* 27R-silicon carbide, +1.6% biaxial strain in the (0001) plane, other dimensions held: HSEsol calculated band gap 2.78 eV [observed: unstrained SiC (3C): band gap = 2.3 eV (indirect; same value listed for 0 K and room temperature)]
* Cs2AgGaF6 (Fm-3m, no. 225): r2SCAN calculated band gap 3.42 eV
* La2AgCd3 (P-6m2, no. 187), at 1.5 GPa: HSE06 lowest optical phonon at the zone centre (negative if imaginary) 55.57 cm⁻¹
* dicalcium silicate (P2_1/m, no. 11): r2SCAN+D3(BJ)-ATM lowest optical phonon at the zone centre (negative if imaginary) -88.41 cm⁻¹, mean electronic relative permittivity 2.981, long-wavelength refractive index (mean over directions) 1.726 [observed: Ca2SiO4 (larnite): refractive index = 1.715 (at 589 nm, single tabulated value)]
* NaIrTe2 (P-3m1, no. 164): PBEsol calculated band gap 0.46 eV
* NiAs-type TiSe (P63/mmc), +1% biaxial strain in the (11-20) plane: PBEsol (remark: without LO-TO splitting) highest zone-center phonon frequency 264 cm⁻¹
* Pd3Cu2Ge (Cmmm, no. 65): r2SCAN volume 13.7 Å³ per atom
* MgZn4Se2Te3 (R3m): OFR2 volume 26.5 Å³ per atom
* PbRuTeO6 (P312, no. 149), -1% biaxial strain in the (0001) plane: SevenNet-0 (machine-learned potential) (remark: without LO-TO splitting) highest zone-center phonon frequency 563 cm⁻¹
* PdO2F2 (P-1): vdW-DF-cx volume 13.1 Å³ per atom
* Ca2Zn2SiGe (P-6m2, no. 187): MS0 density of states within about 0.2 eV of the Fermi level 0.228 states/eV per atom
* MnPtO4 (P-1, no. 2): TASK net magnetic moment 0.00 μB per atom
* Na5Ge2 (R-3m): SevenNet-0 (machine-learned potential) lowest optical phonon at the zone centre (negative if imaginary) 42.78 cm⁻¹
* Al2Ga2P3As (Fmm2, no. 42): PBEsol calculated band gap 1.28 eV
* Ti2W (I4/mmm, no. 139), -3% biaxial strain in the (001) plane: r2SCAN volume 16.2 Å³ per atom
* Cs2MgH4 (I4/mmm, no. 139), +2.4% biaxial strain in the (100) plane, other dimensions held: r2SCAN calculated smallest direct gap 3.643 eV
* In4Al3PAs6 (R3m, no. 160): MACE-MPA-0 (machine-learned potential) bulk modulus 62 GPa
* ScMoN3 (Ama2, no. 40), +1.5% biaxial strain in the (100) plane: r2SCAN+rVV10 volume 13.2 Å³ per atom
* ordered Ge0.25Si0.75 (Fmm2, no. 42): r2SCAN (remark: without LO-TO splitting) highest zone-center phonon frequency 509 cm⁻¹ [observed: Ge0.25Si0.75 (diamond-type random alloy, Fd-3m): highest zone-centre phonon = 502 cm⁻¹ (film, 300 K, Raman scattering)]
* Sn4SiGe3 (Cm): PBEsol volume 28.1 Å³ per atom
* Ti2CuAl9 (P-3m1): EAM (force field) bulk modulus 71 GPa
* Sr3PdAl3Ge2 (P-62m, no. 189): MACE-MPA-0 (machine-learned potential) shear modulus (Hill average) 26.30 GPa, Young's modulus (Hill average) 66.95 GPa, elastic constant C11 64.66 GPa, elastic constant C12 35.18 GPa, elastic constant C13 35.03 GPa, elastic constant C33 115.3 GPa
* titanium tritelluride (P4/mmm, no. 123): PBEsol formation energy -0.03 eV per atom
* Sn2F3Cl (Cmcm): PET-MAD-S 1.6 (machine-learned potential) formation energy -2.09 eV per atom